Simulation summary

compound & space group & theory & calculated band gap [eV] & lab value \\
\hline
MgH2 & C2/m & HSE06 & 5.42 & - \\
LiSrB3S6 & Cc & HSE06 & 3.92 & - \\
CaCuHg$_2$In$_2$ & #51 & r²SCAN & 0.00 & - \\
LuBi$_2$AuO$_4$ & #123 & HSE06 & 0.92 & - \\
AgHgTeBr & #55 & HSE06 & 1.91 & - \\
KNb$_3$O$_7$ & #119 & PBEsol & 0.00 & - \\
Ba3V2O8 & R-3m & HSE06 & 5.38 & band gap = 3.8 eV (powder, diffuse reflectance) \\
PbY$_4$Ge$_3$O$_{14}$ & #166 & r²SCAN & 2.80 & - \\